First-principles data

| Formula | Space group | Case | Theory | Remark | Highest optical phonon frequency at Γ [cm-1] | measured |
|---|---|---|---|---|---|---|
| MnP-type PtSi | - | +1.5% biaxial strain in the (100) plane | r2SCAN | without LO-TO splitting | 402 | - |
| Zn2Ba2Sb2O | P6_3/mmc | - | PET-OMAD-S (machine-learned potential) | without LO-TO splitting | 451 | - |
| Nb5Hf2 | R-3m | - | HSE06 | without LO-TO splitting | 198 | - |
| Li2MgZnSb2 | P-4m2 | - | BLYP | without LO-TO splitting | 328 | - |
| Al2La2O2Se3S | Pmc2_1 | - | PBEsol | without LO-TO splitting | 789 | - |
| Ge8SSe6Te | Cmmm | - | PET-OMAD-S (machine-learned potential) | without LO-TO splitting | 178 | - |
| ZnPtSr2N | P4/mmm | - | PBEsol | doubtful; without LO-TO splitting | 786 | - |
| NiPdCaP2 | I-4m2 | +2.4% uniaxial strain along [001] | HSE06 | without LO-TO splitting | 402 | - |
| LaZn2Al2 | I4/mmm | - | HSE06 | without LO-TO splitting | 259 | - |
| In3GaAl2N6 | P3m1 | - | HSE06 | without LO-TO splitting | 815 | - |
| Cd2C3 | C2/m | - | PBEsol | without LO-TO splitting | 1717 | - |
| FePTe | P2_1/c | - | PBEsol | without LO-TO splitting | 443 | - |
| Sn2GePb5 | Pm | +3% biaxial strain in the (001) plane | PET-OMat-S (machine-learned potential) | without LO-TO splitting | 152 | - |
| ZnAgCuGeS4 | I-4 | - | HISS | without LO-TO splitting | 399 | - |
| CuBC4N4 | P-43m | -1.5% uniaxial strain along [001] | PBEsol | without LO-TO splitting | 2267 | - |
| CdZn2STe2 | I-4m2 | +3% uniaxial strain along [001], other dimensions held | PBEsol | without LO-TO splitting | 249 | - |
| Al5PtTi | P4/mmm | - | PBEsol | without LO-TO splitting | 348 | - |
| InPdMg5 | P4/mmm | - | HISS | without LO-TO splitting | 263 | - |
| SnGaKSeS3 | P1 | on the lattice of KGaGeSeS3 | r2SCAN | without LO-TO splitting | 370 | - |
| MoTiS2Te2 | P3m1 | - | HSE06+D3(BJ) | without LO-TO splitting | 435 | - |
| AlGaN2 | P3m1 | at 6 GPa | PBEsol | without LO-TO splitting | 726 | - |
| alpha-Bi2Se3 | - | -1.5% uniaxial strain along [0001] | LDA | without LO-TO splitting | 180 | Bi2Se3 (R-3m): highest zone-centre phonon = 178 cm⁻¹ (at 4 K, by Raman scattering, on a single crystal) |
| ZnIrLa | P-6m2 | +1.6% uniaxial strain along [1-100] | r2SCAN | without LO-TO splitting | 221 | - |
| Hg3SeTe2 | P3m1 | - | r2SCAN | without LO-TO splitting | 158 | - |
| Nb5W | Cmmm | - | PET-OMat-S (machine-learned potential) | without LO-TO splitting | 194 | - |
| ZrS2 | R-3m | at 0.5 GPa | r2SCAN+D3(BJ) | without LO-TO splitting | 328 | ZrS2 (1T trigonal (phase I), P-3m1) at ambient pressure: highest zone-centre phonon = 332.7 cm⁻¹ (powder, Raman scattering) |
| AuLaSe2 | C2/m | on the lattice of LaAuS2 | r2SCAN | without LO-TO splitting | 289 | - |
| AlTiIrW | F-43m | - | PBEsol | without LO-TO splitting | 324 | - |
| Al3As2Sb | P3m1 | - | r2SCAN | without LO-TO splitting | 376 | - |
| AuY2LiO2Te2 | P-4m2 | +2.4% uniaxial strain along [100], other dimensions held | HSE06 | without LO-TO splitting | 464 | - |
| GaInLi2Se4 | I-4 | at 4.5 GPa | PBEsol | without LO-TO splitting | 450 | - |
| In3GaAs4 | P-4m2 | - | BEEF-vdW | without LO-TO splitting | 228 | - |